Calculated properties

We ran SCAN+rVV10 on ZnP2 (Pna21) and found that its computed lowest direct bandgap is 2.078 eV. Measurements on ZnP2 (P41212) find a smallest direct gap of 2.46 eV (optical spectra). When C15 TaCr2 (under biaxial strain of +2.25% in the (111) plane) is calculated with DFT-r2SCAN, the lowest optical phonon frequency at Γ (imaginary shown as negative) is 145.7 cm⁻¹. We ran DFT-r2SCAN on TaNb3PN3 (Cm) and found that its average nearest-neighbor distance around P (CN = 6) is 2.423 Å and its average nearest-neighbor distance around N (CN = 6) is 2.283 Å. We ran DFT (LDA) on FeCoSi2 (P4/mmm) (remark: doubtful: it includes the strain energy of another functional's geometry) and found that its ΔEf is -0.59 eV atom⁻¹. We ran DFT-PBEsol on KHTe (P21/m) and found that its ΔEf is -0.50 eV atom⁻¹. We ran DFT-PBEsol on BaCa3CdTe5 (Cm) and found that its direction-averaged hole mass mh (harmonic mean) is 0.344 m0. When Cs2TeO4 (I-42m) is calculated with DFT-PBEsol, the lowest optical phonon frequency at Γ (imaginary shown as negative) is 34.35 cm⁻¹, the one-third of the trace of the high-frequency dielectric tensor is 2.196, the direction-averaged n(0) is 1.482 and the refractive index difference ne − no is -0.011. When Mg3FeO4 (Pm-3m) is calculated with DFT-PBEsol (remark: not the ground state), the average volume per atom is 9.4 Å3/atom. When SrO2 (Pna21) is calculated with DFT-PBEsol, the mean phonon thermal conductivity κph at a temperature of 300 K is 4.111 W/m·K and the direction-averaged lattice contribution to the thermal conductivity at 300 K with every element isotopically pure is 4.117 W/m·K. When LaPdSn (P-62m) is calculated with DFT-PBEsol (remark: without LO-TO splitting), the maximum zone-center phonon frequency (no LO-TO splitting) is 174 cm⁻¹. We ran HSEsol on Zn4SSeTe2 (Cm) and found that its lowest optical phonon frequency at Γ (imaginary shown as negative) is 50.66 cm⁻¹. When Li3Sb (Fm-3m) is calculated with PBE0-1/3, the computed band gap is 2.15 eV. As measured, it has a band gap of 1.25 eV (β).